Computed values

Ca<sub>2</sub>InSbO<sub>6</sub> (C2/m), biaxial ε<sub>∥</sub> = +0.8%, (100) plane; DFT-r2SCAN; atomic volume 12.8 Å^3/atom
Ir<sub>5</sub>RhSi<sub>4</sub> (C2/m), biaxial ε<sub>∥</sub> = +2.4%, (001) plane; DFT-r2SCAN; maximum first-shell Ir–neighbour separation r<sub>max</sub> 3.003 angstrom; out-of-plane strain ε<sub>⊥</sub> for the (001) orientation -1.249 %
InAl2PAs2 (P3m1); TM; enthalpy of formation -0.33 eV/atom
shandite-type Ni<sub>3</sub>In<sub>2</sub>Se<sub>2</sub>, biaxial ε<sub>∥</sub> = -1.5%, (11-20) plane; PET-OMAD-S (machine-learned potential); min. optical phonon freq. at Γ (imag. as negative) 82.17 cm^-1
LuNi2B2C (I4/mmm), +1.5% uniaxial strain along [001]; DFT-PBEsol; c-axis resistivity–mean free path product 9.400 10⁻¹⁶ Ω m²; energy difference ΔE with respect to the unstrained lattice 1.849 meV atom⁻¹; applied uniaxial stress (σ > 0 for tension) 4.026 GPa
FeCoNiZnN (Pmmm); PET-OMat-S (machine-learned potential) (remark: doubtful: the cell and its end members may not have kept one structure); formation energy referenced to the P4/mmm phases of Fe<sub>2</sub>NiZnN and Co<sub>2</sub>NiZnN 6.425 meV atom⁻¹
In<sub>3</sub>NPAs (P3m1), under 1 GPa pressure; DFT-r2SCAN; unit-cell parameter a 3.985 angstrom; unit-cell parameter c 9.904 angstrom; density 5.660 g/cm3; average nearest-neighbor distance ⟨d<sub>NN</sub>⟩ 2.368 angstrom; smallest first-neighbour distance of arsenic 2.554 angstrom; maximum first-shell As–neighbour separation r<sub>max</sub> 2.605 angstrom
discandium carbide (P-3m1), biaxial ε<sub>∥</sub> = -1%, (0001) plane; DFT-HSE06; N(E) within ~0.2 eV of E<sub>F</sub> 0.513 states/eV per atom; mean Fermi velocity ⟨v<sub>F</sub>⟩ 2.736 10⁵ m/s; energy difference ΔE with respect to the unstrained lattice 2.987 meV atom⁻¹; mean biaxial stress (tension positive) -2.744 GPa
Hf5Zr3S4 (Cm); PET-OMat-S (machine-learned potential); bulk modulus B<sub>0</sub> 130 GPa
γ-TiAl (P4/mmm); HSEsol; N(E) within ~0.2 eV of E<sub>F</sub> 0.550 states/eV per atom; mean Fermi velocity ⟨v<sub>F</sub>⟩ 5.459 10⁵ m/s
Y<sub>2</sub>IrIn (P4/mmm); BEEF-vdW; N(E) within ~0.2 eV of E<sub>F</sub> 0.606 states/eV per atom
Ti2CdN (Cmcm); r2SCAN+rVV10; enthalpy of formation -1.12 eV/atom
V<sub>4</sub>MoAl (P4/mmm), under 4 GPa pressure; DFT-HSE06; atomic volume 13.5 Å^3/atom
RuCu<sub>4</sub>Al<sub>5</sub> (P4/mmm); DFT-r2SCAN; atomic volume 13.0 Å^3/atom
Ti6Al2P (P-62m); DFT-r2SCAN; N(E) within ~0.2 eV of E<sub>F</sub> 0.707 states/eV per atom
B2 CoFe (Pm-3m), +1.2% biaxial strain in the (110) plane; HISS; min. optical phonon freq. at Γ (imag. as negative) 268.6 cm^-1
HfPdNiAl (P6<sub>3</sub>mc); HSE12s; calculated band gap 0.00 eV
ZnZr<sub>3</sub>N (Pmmm); MACE-MPA-0 (machine-learned potential) (remark: without LO-TO splitting); highest phonon wavenumber at q = 0 (without LO–TO splitting) 478 cm^-1
SnHgS<sub>2</sub> (P-3m1); sX-LDA (remark: doubtful: the gap is so narrow that the bands may be crossed or inverted); calculated direct band gap 0.654 eV
CS2 (R-3c); r2SCAN+D3(BJ) (remark: without LO-TO splitting); highest phonon wavenumber at q = 0 (without LO–TO splitting) 1581 cm^-1; vs lab value: CS2 (Cmce): highest zone-centre phonon = 1530 cm⁻¹ (ATR infrared)
rucklidgeite (PbBi2Te4) (R-3m); r2SCAN+rVV10; min. optical phonon freq. at Γ (imag. as negative) 28.43 cm^-1
RbHgBiF<sub>6</sub> (P312); DFT-r2SCAN (remark: doubtful); electron effective mass 5.77 mₑ
Ba<sub>2</sub>SSe (R-3m), uniaxial strain ∥ [0001]: -2.4%; PET-OMAD-S+D3(BJ) (machine-learned potential); atomic volume 32.1 Å^3/atom
ScLaPt<sub>2</sub>Al<sub>2</sub> (P-3m1), under 8 GPa pressure; DFT-HSE06; atomic volume 18.8 Å^3/atom